K2LiScP2 in Pccm, #49 was studied in HSEsol, where its cell volume per atom equals 24.8 Å³/atom.

Within r2SCAN, BiGaO3 in Cm is found to have a cell volume per atom of 13.0 Å³/atom.

Ca(H2SO4)(SO4)·H2O in P-1, #2 was studied in r²SCAN+rVV10, where its crystal density equals 2.30 g cm⁻³ and its energy of cohesion equals 4.36 eV/atom.

BaTe in P63/mmc was studied in PBE, where its cell volume per atom equals 44.0 Å³/atom. In the lab, BaTe (Fm-3m) shows a volume of 42.62 Å³/atom (diffraction).